DFT results

Calculations on trigonal ordered Zn₀.₅Hg₀.₅Te (P3m1) (+1.5% biaxial strain in the (11-20) plane) with SevenNet-l3i5 (machine-learned potential) (remark: without LO-TO splitting) yield a highest optical phonon frequency at Γ of 158 1/cm.
Calculations on rhombohedral Nb₂NiAl₃ (R3̄m) with HSE06 hybrid DFT (remark: without LO-TO splitting) yield a highest optical phonon frequency at Γ of 538 1/cm.
Calculations on tetragonal magnesium germanium nitride (MgGeN₂) (I4̄2d) with r2SCAN meta-GGA (remark: without LO-TO splitting) yield a highest optical phonon frequency at Γ of 756 1/cm.
With GGA-PBEsol, we obtain for trigonal AuIn₂SnBi (P3m1) (remark: without LO-TO splitting) a highest optical phonon frequency at Γ of 134 1/cm.
With GGA-PBEsol, we obtain for rhombohedral alumina (Al₂O₃) (R3̄) (remark: without LO-TO splitting) a highest optical phonon frequency at Γ of 728 1/cm. When Al2O3 (corundum, R-3c) is measured, the highest zone-centre phonon is 751 cm⁻¹ (ceramic, Raman backscattering).
With vdW-DF2, we obtain for L12 Fe3Ga (Pm-3m) (remark: without LO-TO splitting) a highest optical phonon frequency at Γ of 258 1/cm.
With SevenNet-0 (machine-learned potential), we obtain for AgCu2GaO4 (I-42m) (remark: without LO-TO splitting) a highest optical phonon frequency at Γ of 540 1/cm.
With PET-OMat-S (machine-learned potential), we obtain for cubic Mn₂OsSi (F4̄3m) (remark: not the ground state; without LO-TO splitting) a highest optical phonon frequency at Γ of 321 1/cm.
With DFT-LDA, we obtain for hexagonal titanium (Ti) (P6/mmm) (-1.5% uniaxial strain along [0001]) (remark: without LO-TO splitting) a highest optical phonon frequency at Γ of 223 1/cm.
With PET-MAD-S 1.6+D3(BJ) (machine-learned potential), we obtain for tetragonal Cs₂Na₂OAt₂ (I4/mmm) (remark: without LO-TO splitting) a highest optical phonon frequency at Γ of 272 1/cm.
With r2SCAN meta-GGA, we obtain for tetragonal Hf₂Ti₂O (P4/mmm) (+2% uniaxial strain along [110]) (remark: doubtful; without LO-TO splitting) a highest optical phonon frequency at Γ of 484 1/cm.
Calculations on tetragonal Fe₃Co₄Ga (P4/mmm) with HSE06 hybrid DFT (remark: without LO-TO splitting) yield a highest optical phonon frequency at Γ of 298 1/cm.
With GGA-PBEsol, we obtain for Ag2ZnSnS4 (Pc) (remark: without LO-TO splitting) a highest optical phonon frequency at Γ of 342 1/cm.
Calculations on tetragonal Mg₂HfRh₄In (P4/mmm) with GGA-PBEsol (remark: without LO-TO splitting) yield a highest optical phonon frequency at Γ of 313 1/cm.
With HSE06+D3, we obtain for hexagonal LaFBr₂ (P6₃/mmc) (+1.5% uniaxial strain along [11-20]) (remark: without LO-TO splitting) a highest optical phonon frequency at Γ of 302 1/cm.
With GGA-PBEsol, we obtain for tetragonal LuCo₂Ge₂ (I4/mmm) (+1.5% uniaxial strain along [001]) (remark: without LO-TO splitting) a highest optical phonon frequency at Γ of 319 1/cm.
Calculations on rhombohedral Sc₂SiSe (R3̄m) with HSE12 (remark: without LO-TO splitting) yield a highest optical phonon frequency at Γ of 355 1/cm.
With PET-MAD-S 1.6 (machine-learned potential), we obtain for tetragonal iridium diselenide (IrSe₂) (P4₂/mnm) (remark: without LO-TO splitting) a highest optical phonon frequency at Γ of 310 1/cm.
With r2SCAN meta-GGA, we obtain for Sr2CuZnO4 (P4/mmm) (-1% biaxial strain in the (001) plane) (remark: without LO-TO splitting) a highest optical phonon frequency at Γ of 764 1/cm.
Calculations on trigonal SrMgAg₂Ga₂ (P3̄m1) with HSE06 hybrid DFT (remark: without LO-TO splitting) yield a highest optical phonon frequency at Γ of 211 1/cm.
With HSE06 hybrid DFT, we obtain for MgZn4Se3Te2 (R3m) (+2% biaxial strain in the (0001) plane, other dimensions held) (remark: without LO-TO splitting) a highest optical phonon frequency at Γ of 296 1/cm.
With PET-MAD-S 1.6 (machine-learned potential), we obtain for tetragonal Mo₂RuIr₅Al₄ (I4/mmm) (remark: without LO-TO splitting) a highest optical phonon frequency at Γ of 389 1/cm.
Calculations on tetragonal ordered BaZr₀.₅Ti₀.₅N₂ (P4mm) (-1.2% biaxial strain in the (001) plane) with HSE06 hybrid DFT (remark: without LO-TO splitting) yield a highest optical phonon frequency at Γ of 801 1/cm.
Calculations on hexagonal rhodium monoboride (RhB) (P6₃/mmc) with vdW-DF3-opt1 (remark: without LO-TO splitting) yield a highest optical phonon frequency at Γ of 556 1/cm.
Calculations on trigonal YTiAu₂Ge₂ (P3m1) with MACE-MPA-0 (machine-learned potential) (remark: without LO-TO splitting) yield a highest optical phonon frequency at Γ of 207 1/cm.
Calculations on InGa3PSb3 (P3m1) (-3% uniaxial strain along [1-100]) with PET-OMAD-S (machine-learned potential) (remark: without LO-TO splitting) yield a highest optical phonon frequency at Γ of 306 1/cm.
With MACE-MPA-0 (machine-learned potential), we obtain for orthorhombic BaLaAgS₃ (Cmcm) (-3% uniaxial strain along [001]) (remark: without LO-TO splitting) a highest optical phonon frequency at Γ of 277 1/cm.
Calculations on orthorhombic Si₂Ge₃C (Imm2) with DFT-LDA (remark: without LO-TO splitting) yield a highest optical phonon frequency at Γ of 657 1/cm.
Calculations on orthorhombic Ti₂PdSi₂ (Immm) with PET-OMat-S (machine-learned potential) (remark: without LO-TO splitting) yield a highest optical phonon frequency at Γ of 478 1/cm.
Calculations on CaLuRh2 (P4/mmm) with PET-OMat-S (machine-learned potential) (remark: without LO-TO splitting) yield a highest optical phonon frequency at Γ of 220 1/cm.
Calculations on triclinic TiZr₂Se₃S₃ (P1) with MACE-MPA-0+D3(BJ) (machine-learned potential) (remark: without LO-TO splitting) yield a highest optical phonon frequency at Γ of 313 1/cm.
Calculations on orthorhombic strontium pyrotantalate (Sr₂Ta₂O₇) (Cmcm) (at 10 GPa) with GGA-PBEsol (remark: without LO-TO splitting) yield a highest optical phonon frequency at Γ of 927 1/cm.